Calculated properties

Formula, Symmetry, System, Theory, Remark, Result, experiment
Nb2BAs, #194, -, DFT (PBEsol), -, ρph(300 K) along the most conductive axis 15.54 micro-ohm cm; electrical resistivity anisotropy ratio (max/min) 2.56; electron-phonon resistivity at 77 K in the Ziman approximation 2.42 micro-ohm cm; phonon-limited TCR at 300 K 0.43 % per K; electron momentum relaxation time at 300 K (Drude model) 17.1 fs; ħω_p (PBEsol) 3.31 eV, -
SeIBr, #8, -, r2SCAN+rVV10, -, calculated bandgap 0.31 eV, -
PtLaP, #194, -, DFT (r2SCAN), -, electrical resistivity at 300 K 41.7 micro-ohm cm, -
enargite (Cu3AsS4), -, -, HSE06 with spin-orbit coupling, -, calculated bandgap 0.94 eV, band gap 1.24 eV
Li6SrCa2O6, R-3, -, DFT (r2SCAN), -, density ρ 3.09 g/cm3; formation energy ΔEcp relative to the most competing phases 49 meV atom⁻¹; E_coh per atom 4.56 eV/atom, -
CaZn2N2, P-3m1, -, an optimally tuned hybrid (PBE-based), -, tuned short-range exact-exchange mixing parameter 16.7 %; spread Ω of the Wannier function used in the optimal tuning 1.76 Å², -
TaBiNF5, #11, -, DFT (r2SCAN), -, E_form -2.51 eV/atom, -
NbO5P, #135, -, DFT (r2SCAN), -, density ρ 3.37 g/cm3; formation energy ΔEcp relative to the most competing phases 63 meV atom⁻¹; E_coh per atom 6.06 eV/atom, -
GaKSe2, #140, -, "r2SCAN, of the electrons alone, at long wavelengths", -, birefringence Δn 0.332; index of refraction (n) 2.278, -
PbCaBa2F8, #139, -, DFT (r2SCAN), -, total magnetic moment per atom 0.00 μB per atom, -
InHg2KO4, #12, "gap: HSE06, wavelength: 589, thickness: 500", "r2SCAN with independent particles and HSE06's gap, where absorption reaches 1 per μm", "by direct transitions alone, 0.66 eV above the indirect gap", E(α = 1 μm⁻¹) 3.29 eV, -
ReW, #221, -, DFT (r2SCAN), -, total magnetic moment per atom 0.00 μB per atom, -
AuAgBr2Cl2, #15, -, DFT (r2SCAN), -, mh* along the heaviest direction 10.1 m_0; energy separation to the next band at the valence band maximum 0.34 eV; minimum energy separation to the next conduction band for states near the CBM 0.30 eV; minimum energy spacing between the highest and second-highest valence bands near the band edge 0.02 eV; r2SCAN mean in-plane electron effective mass me* 1.46 m_0, -
ordered W0.5Mo0.5Se2, #187, -, r2SCAN+D4, -, me* 0.85 m_0, -
Ag2Cd, Cmcm, -, DFT (PBEsol), -, λep⟨(ħω)²⟩ 31 meV²; ω_log 10.2 meV, -
K2TeI2Cl4, I4/m, -, r2SCAN+rVV10, -, E_form -1.29 eV/atom, -
HCN, Imm2, -, r2SCAN+D3, -, density ρ 1.17 g/cm3; formation energy ΔEcp relative to the most competing phases 501 meV atom⁻¹, -
TiCaO3, #148, non-spin-polarized, DFT (r2SCAN), -, E_form -3.40 eV/atom, TiCaO3 (monoclinic): formation enthalpy -3.445 eV/atom
NbIn3S2, #187, -, rev-vdW-DF2, -, total magnetic moment per atom 0.00 μB per atom, -
CdCu2La2, #127, -, DFT (PBEsol), -, total magnetic moment per atom 0.00 μB per atom, -
InSbO4, P2/c, -, hybrid DFT (HSE06), -, calculated bandgap 3.03 eV, -
CaY2Te4, P2/m, -, r2SCAN+rVV10, -, me* 0.38 m_0, -
Cu2Si9P5, #25, -, DFT (r2SCAN), -, volume 18.7 Å³ per atom, -
CsNbB2O6, Cm, -, DFT (r2SCAN), -, volume 14.9 Å³ per atom, CsNbB2O6 (Pmn21): volume 14.58 Å³/atom (diffraction)